| formula | space group | system | theory | remark | top zone-centre optical mode [cm⁻¹] | experimental value |
|---|---|---|---|---|---|---|
| HgMoO4 | C2/c | +2.4% uniaxial strain along [100] | r²SCAN | without LO-TO splitting | 923 | - |
| AuGaO8Se2 | C2/m | - | HSE06 | without LO-TO splitting | 980 | - |
| O4WY | Cmmm | -3% equibiaxial strain in (001) | PBEsol | without LO-TO splitting | 851 | - |
| Hg2Pb3Se5 | R3m | - | PBEsol | without LO-TO splitting | 174 | - |
| HfRhCo4 | F-43m | on the lattice of NbRhCo4 | PBEsol | without LO-TO splitting | 390 | - |
| InHAt2 | P63/mmc | - | rVV10 | without LO-TO splitting | 639 | - |
| B4MoTa2 | Immm | - | SevenNet-l3i5 (machine-learned potential) | without LO-TO splitting | 714 | - |
| Pb3SnS3Se | R3m | - | r²SCAN | without LO-TO splitting | 232 | - |
| In2GaAlAs4 | I-4 | - | PBEsol | without LO-TO splitting | 348 | - |
| orthorhombic ruthenium diboride | - | +0.5% equibiaxial strain in (100) | MACE-MPA-0 (machine-learned potential) | without LO-TO splitting | 677 | - |
| tin(II) telluride | Pnma | external pressure of 3 GPa | rVV10 | without LO-TO splitting | 136 | - |
| N5Nb4V | P-6m2 | - | HSE06 | without LO-TO splitting | 663 | - |
| CsCl-type cobalt aluminide | - | +1% equibiaxial strain in (111) | HSE06 | without LO-TO splitting | 346 | - |
| S2Se3Sn6Te | P2/m | - | PBEsol | without LO-TO splitting | 203 | - |
| Ga5In3Sb8 | R3m | - | r²SCAN | without LO-TO splitting | 216 | - |
| F3HLi4 | Pm-3m | - | AM05 | without LO-TO splitting | 936 | - |
| chromium monocarbide | Cmcm | - | r²SCAN | without LO-TO splitting | 655 | - |
| Ga4Al3As3Sb4 | R3m | - | SOGGA11 | without LO-TO splitting | 373 | - |
| Ga2Al2As3Sb | C2 | -3% biaxial strain in the (001) plane, other dimensions held | PBEsol | without LO-TO splitting | 380 | - |
| Ba3BeN2O | P4/mmm | - | LDA | without LO-TO splitting | 1209 | - |
| Li2S4SiSr | I-42m | - | PBEsol | without LO-TO splitting | 510 | - |
| Ag5In | P-62m | - | MACE-MPA-0 (machine-learned potential) | without LO-TO splitting | 139 | - |
| In3AlAs2Sb2 | P3m1 | at 4 GPa | GAM | without LO-TO splitting | 336 | - |
| BiLaO4 | C2/c | - | PBEsol | without LO-TO splitting | 605 | - |
| MoNbTaW | F-43m | - | r²SCAN | without LO-TO splitting | 241 | - |
| In3Al2P3As2 | Imm2 | -2% biaxial strain in the (001) plane | HSE06 | without LO-TO splitting | 436 | - |
| Au2NbV | P4/mmm | +1.5% equibiaxial strain in (110) | PET-OMat-S (machine-learned potential) | without LO-TO splitting | 183 | - |
| InRh2Zn | P4/mmm | +1% equibiaxial strain in (110) | r²SCAN | without LO-TO splitting | 206 | - |
| AlCuSTe | I212121 | - | PBEsol | without LO-TO splitting | 384 | - |
| HfTi2V6Mn3 | Immm | -2.4% biaxial strain in the (001) plane | PET-OMat-S (machine-learned potential) | without LO-TO splitting | 307 | - |
| paratellurite (tellurium dioxide) | - | ε = +2.4% along [100], all other strain components zero | PBEsol | without LO-TO splitting | 723 | unstrained TeO2 (P43212): highest zone-centre phonon = 786 cm⁻¹ (single crystal, 85 K, Raman scattering) |
| barium trisulfide | Aea2 | - | SOGGA | without LO-TO splitting | 477 | - |